Simulation summary

Calculations on the (110) surface of Ta2W (space group P4/mmm) (4.6 Å film) with DFT-PBE yield a mean distance to the closest neighbouring atom of 2.663 Å, a film thickness (nucleus to nucleus) of 2.213 Å and a min. internuclear distance of 2.644 Å. Calculations on LiGaS2 (space group Pna21) with DFT-PBEsol yield a volume of 20 Å^3/atom. Experimentally, it has a volume of 20.01 Å³/atom (diffraction). Calculations on the (11-20) surface of Ga3Al2P5 (space group R3m) (7.8 Å film) with DFT-r2SCAN yield a computed energy band gap of 1.6 eV. Calculations on substitutional gold on the platinum site in Cr3Si-type Mo3Pt (x_Au = 25%) with rev-vdW-DF2 yield a DOS within ~0.4 eV of EF of 0.880 states/eV per atom. With HSE06@PBE, we obtain for the (100) surface plane of GaAl2N3 (gallium aluminum nitride) (space group Cmc2_1) (14.1 Å slab) an electron affinity (EA) of 2.7 eV. Calculations on a neutral gallium-on-selenium antisite defect in a sheet of Ga2TeSe (calculated in a cell of 36 atoms) with DFT-PBE (remark: doubtful) yield a workfunction of 4.9 eV. With DFT-r2SCAN, we obtain for the (010) surface of Ta2O5 (space group Cmmm) (19.5 Å film) an electron affinity (EA) of 4.5 eV. Measurements on Ta2O5 (phase not stated) find an electron affinity of 3.3 eV. With DFT-PBE, we obtain for NiFe intermetallic (space group P4/nmm) a net magnetization of 1.5 μB/atom. In experiments on NiFe (alloy, Fm-3m), the saturation moment per atom is 1.64 μB (magnetic induction). Calculations on Li6CdBr8 (space group Fm-3m) with DFT-PBEsol yield a ΔEf of -1.5 eV per atom. With DFT-PBEsol, we obtain for Y3GaO6 (yttrium gallium oxide) (space group R3) (remark: doubtful: it includes the strain energy of another functional's geometry) a ΔEf of -3.2 eV per atom. With DFT-PBE, we obtain for the (001) surface plane of SnS2 (tin sulfide) (space group Fd-3m) (10.4 Å slab) a valence band maximum below the vacuum level of 5.8 eV. As measured, SnS2 (2H polytype, hexagonal layered, P-3m1) has an ionisation energy of 6.44 eV (single crystal, (001) face, 300 K, XPS valence band and secondary electron cut-off). Calculations on ZrTiNb2B8 (zirconium titanium niobium boride) (space group Cmmm) with DFT-PBE yield a ΔEf of -0.9 eV per atom. Calculations on BaSrTiNbO6 (space group F-43m) with MACE-MPA-0 (machine-learned potential) yield a volume of 13 Å^3/atom. Calculations on a sheet of InAlGaSe2S with r²SCAN+rVV10 (remark: doubtful) yield an electron affinity (EA) of 3.8 eV. Calculations on Cs2ClBr (space group P4/mmm) (biaxially strained by +1.2% in the (001) plane) with DFT-PBEsol yield an a-axis lattice constant of 4.203 Å and a c of 8.277 Å. Calculations on the (10-10) surface plane of InN (indium nitride) (9.2 Å slab) with DFT-HSE06 yield a computed minimum vertical band gap of 0.996 eV. As measured, bulk InN (P63mc) has a band gap of 0.7 eV (300 K, direct).